First-principles data

Task: estimate the LDA+U result for ordered MnPS₁.₅Se₁.₅ [Cm] (-1% (001) biaxial strain).
Answer: magnetic moment 0.00 μB/atom

Task: estimate the PET-OMat-S (machine-learned potential) result for MnCuTe2 [P-3m1] (+1.5% shear strain between [11-20] and [0001]).
Answer: elastic strain energy 0.191 meV atom⁻¹ and shear component of the stress tensor 0.177 GPa

Task: estimate the MACE-MPA-0 (machine-learned potential) result for ordered SrTi₀.₅Hf₀.₅O₃ [I4/m].
Answer: atomic volume 13.1 Å³/atom

Q: What does PET-OMat-S (machine-learned potential) give for orthorhombic chromium monoboride (uniaxial [010] strain of +1%)?
A: The elastic strain energy is 1.249 meV atom⁻¹ and the axial stress under uniaxial loading (tensile positive) is 4.892 GPa.

Task: estimate the MACE-MPA-0 (machine-learned potential) result for CoPd₂Si₆ [P3̄m1] (remark: doubtful: it relaxed to a cell whose proportions differ from the given one's by over 8%).
Answer: formation energy -0.28 eV per atom

Q: What does HSEsol give for Sc2Ni2N3Cl3 [P-6m2]?
A: The magnetic moment is 0.35 μB/atom.

Task: estimate the rSCAN result for ordered ScAl₀.₅Ga₀.₅O₃ [Cm] (-1.2% (010) biaxial strain).
Answer: conduction-band effective mass 0.60 m_0

Q: What does GFN1-xTB (tight binding) give for ordered Sn₀.₂Si₀.₈C [P3m1] (+0.5% (112̄0) biaxial strain) (remark: without LO-TO splitting)?
A: The top zone-centre optical mode is 852 cm⁻¹.

Task: estimate the PBEsol result for LaRu₃Si₂ [P6/mmm] (initialized in the P6/mmm phase).
Answer: electronic DOS in a window of about ±0.4 eV centered on the Fermi energy 0.841 states/eV per atom

Experiment gives unstrained CoFe (CuZn type, Pm-3m) a saturation moment per atom of 2.35 μB (0 K, ordered state).
Q: What does WC give for CoFe [Cmm2] (+4.5% (010) biaxial strain)?
A: The magnetic moment is 2.18 μB/atom.

Q: What does PBE+D3(BJ) give for TaMo₃S₆Se₂ [Imm2] (uniaxial [100] strain of -2%)?
A: The elastic strain energy is 4.764 meV atom⁻¹ and the axial stress under uniaxial loading (tensile positive) is -4.293 GPa.

Task: estimate the PBE result for nickel disilicide [Fm3̄m].
Answer: electronic DOS in a window of about ±0.2 eV centered on the Fermi energy 0.304 states/eV per atom and mean magnitude of the group velocity on the Fermi surface 6.816 10⁵ m/s

Task: estimate the MACE-MPA-0 (machine-learned potential) result for NdLaCo₁₀ [Pmmm] (-1.5% (100) biaxial strain).
Answer: atomic volume 14.2 Å³/atom

In the lab, MgSiN2 (Pna21) shows a band gap of 5.6 eV (X-ray emission and absorption).
Task: estimate the HSE06@PBE result for chalcopyrite magnesium silicon nitride.
Answer: computed electronic band gap 4.78 eV

Q: What does SevenNet-0 (machine-learned potential) give for ordered Ga₀.₅Al₀.₅NO₄ [C2] (+0.8% (001) biaxial strain)?
A: The elastic strain energy is 0.216 meV atom⁻¹ and the average in-plane stress (tensile positive) is 0.370 GPa.

Q: What does PET-OMat-S (machine-learned potential) give for ordered Al₂P₀.₅Sb₀.₅Bi [Pmm2]?
A: The K_0 is 49 GPa.

Q: What does PBEsol give for MoFe₂Al [Fm3̄m] (remark: not the ground state)?
A: The magnetic moment is 0.19 μB/atom.

Q: What does LDA give for NaAg₂ [Fd3̄m] (remark: doubtful: it includes the strain energy of another functional's geometry)?
A: The formation energy is -0.02 eV per atom.

Q: What does PBEsol give for In₂AlP₂As [Cm] (uniaxial strain ∥ [010]: +2%, transverse dimensions constant)?
A: The lowest q = 0 optical phonon frequency ν_opt (minus sign if imaginary) is 60.80 cm⁻¹.

Q: What does PBE+U give for SrInMnO₄ [Pnma]?
A: The formation energy is -1.96 eV per atom.

Task: estimate the PBEsol result for Ba2ZrPbO6 [I4/m] (+1.6% biaxial strain in the (001) plane).
Answer: atomic volume 15.3 Å³/atom

In experiments on unstrained CuCl (P63mc), the volume is 21.25 Å³/atom (diffraction).
Q: What does SevenNet-l3i5 (machine-learned potential) give for wurtzite copper(I) chloride [P6₃mc] (-1% (0001) biaxial strain)?
A: The atomic volume is 19.5 Å³/atom.

Task: estimate the PBEsol result for Cs2ClBr [P4/mmm] (+1.2% biaxial strain in the (001) plane).
Answer: lowest q = 0 optical phonon frequency ν_opt (minus sign if imaginary) 35.94 cm⁻¹

Task: estimate the PBEsol result for CoAgAl₂ [P4/mmm] (AFM, alternating (100) planes).
Answer: atomic volume 13.6 Å³/atom